Simulation summary

## cubic TiO2 (Fm-3m, #225)
LDA results
harmonic mean of the directional hole effective masses: 0.576 m_e
experiment: TiO2 (anatase, I41/amd): hole mass 0.8 m_e

## tetragonal CaSrSn2O6 (P4/mmm, #123)
PBE results
remark: doubtful
harmonic mean of the directional hole effective masses: 1.026 m_e

## trigonal La2ScAl3O9 (P-3m1, #164)
PBE results
harmonic mean of the directional hole effective masses: 0.805 m_e

## tetragonal CaAl2ZrO6 (P4/mmm, #123)
PBE results
harmonic mean of the directional hole effective masses: 0.775 m_e

## SnPtS4 (C2/m), +3% biaxial strain in the (001) plane
optB88-vdW results
remark: doubtful
harmonic mean of the directional hole effective masses: 0.824 m_e

## orthorhombic TaNbO5 (Pmn2_1, #31)
PBEsol results
harmonic mean of the directional hole effective masses: 2.234 m_e

## cubic PbTiO3 (Pm-3m)
LDA results
harmonic mean of the directional hole effective masses: 0.423 m_e

## rhombohedral AsI3 (R-3, #148), ε_[1-100] = +1.6%, uniaxial
rev-vdW-DF2 results
remark: doubtful
harmonic mean of the directional hole effective masses: 0.987 m_e

## delafossite CuInO2 (R-3m, #166), +1% (10-10) biaxial strain
LDA results
remark: doubtful
harmonic mean of the directional hole effective masses: 1.299 m_e

## trigonal MgCd3Zn2S6 (P3m1, #156)
PBE+D4 results
harmonic mean of the directional hole effective masses: 0.491 m_e

## monoclinic Zn2HfTiO6 (C2/m, #12)
RPBE+U results
remark: doubtful
harmonic mean of the directional hole effective masses: 1.982 m_e

## triclinic H12CuSnN2O6 (P-1, #2)
rev-vdW-DF2 results
remark: doubtful
harmonic mean of the directional hole effective masses: 3.187 m_e

## orthorhombic Zr2HfTiO8 (Immm, #71), -0.8% (001) biaxial strain
PBEsol results
harmonic mean of the directional hole effective masses: 1.960 m_e
ΔE vs. the undeformed cell: 3.175 meV atom⁻¹
mean in-plane stress σ∥ (positive = tensile): -4.965 GPa

## orthorhombic LaOH (Fddd, #70), 6 GPa
optB88-vdW results
harmonic mean of the directional hole effective masses: 1.100 m_e

## monoclinic Pb2OF5 (C2/m, #12)
LAK results
harmonic mean of the directional hole effective masses: 1.397 m_e

## rhombohedral ZrSn3S8 (R-3m, #166)
AM05 results
harmonic mean of the directional hole effective masses: 0.994 m_e

## KAuMnS2 (I-4m2)
PW91 results
remark: not the ground state
harmonic mean of the directional hole effective masses: 1.629 m_e
maximum site-projected spin moment: 4.258 μ_B

## rhombohedral LiScF4 (R-3m, #166)
PBEsol results
remark: doubtful
harmonic mean of the directional hole effective masses: 2.431 m_e

## orthorhombic HfWO5 (Pmn2_1, #31)
PBE results
remark: doubtful
harmonic mean of the directional hole effective masses: 4.080 m_e

## monoclinic In2Ga3AlN6 (Pm, #6)
PBE+D3 results
harmonic mean of the directional hole effective masses: 0.282 m_e

## KNaNb2O6 (R3m)
PBE results
remark: doubtful
harmonic mean of the directional hole effective masses: 1.665 m_e

## beta-InSe, -4.5% biaxial strain in (0001), no Poisson relaxation
LDA results
harmonic mean of the directional hole effective masses: 0.340 m_e
ΔE vs. the undeformed cell: 36.94 meV atom⁻¹
mean in-plane stress σ∥ (positive = tensile): -5.161 GPa
experiment: unstrained InSe (3-layer polytype, R3m): hole mass 0.73 m_e (in the basal plane, photoluminescence of acceptor levels)

## hexagonal ordered W0.75Mo0.25Se2 (P-6m2, #187), -2% (0001) biaxial strain
PBE+D3(BJ) results
remark: doubtful
harmonic mean of the directional hole effective masses: 1.037 m_e

## orthorhombic NaYZr2O6 (Amm2, #38), 3 GPa
PBE results
harmonic mean of the directional hole effective masses: 1.730 m_e